According to HSE06 hybrid DFT, the (11-20) PdYAs surface (P63mc) (film 6.4 angstroms in thickness) (remark: doubtful: this k-mesh is coarse for a metal) has a VBM depth below vacuum of 4.4 eV.

According to HSE06 hybrid DFT, the (100) surface of ZnAlNO (Pca21) (5.5 Å film) has a VBM depth below vacuum of 6.0 eV.

According to HSE06 hybrid DFT, the (100) surface of Sr2GeO4 (P21/m) (10.8 Å film) has a VBM depth below vacuum of 6.7 eV.

According to r2SCAN meta-GGA, the (110) ordered In0.5Ga0.5Bi surface (I-42d) (film 4.6 angstroms in thickness) has a VBM depth below vacuum of 4.6 eV.

According to HSEsol, the (110) VRb2F2Cl4 surface (C2/m) (film 22.4 angstroms in thickness) has a VBM depth below vacuum of 7.6 eV.

According to DFT (PBEsol), the (010) LaAcS4 surface (Cm) (film 7.7 angstroms in thickness) has a VBM depth below vacuum of 4.4 eV.

At the HSE06 hybrid DFT level, the (010) strontium titanate surface (P21/m) (film 5.8 angstroms in thickness) shows a VBM depth below vacuum of 6.1 eV. Experiment gives SrTiO3 (cubic perovskite, Pm-3m) an ionisation energy of 7.5 eV ((001) face, photoelectron spectroscopy).

At the HISS+SOC level, the (001) surface of BaCuBSe3 (C2/m) (7.1 Å film) shows a VBM depth below vacuum of 5.1 eV.

At the r2SCAN meta-GGA level, the (100) orthorhombic beryllium silicon nitride surface (film 7.5 angstroms in thickness) shows a VBM depth below vacuum of 5.9 eV.

According to r2SCAN+rVV10, the (11-20) Ga2In3As4Sb surface (R3m) (film 6.4 angstroms in thickness) has a VBM depth below vacuum of 5.1 eV.

At the mBEEF level, the (11-20) ZnCaSbH surface (R3m) (film 8.6 angstroms in thickness) shows a VBM depth below vacuum of 4.6 eV.

At the r2SCAN meta-GGA level, the (001) surface of IrBiSe (P213) (9.4 Å film) shows a VBM depth below vacuum of 4.7 eV.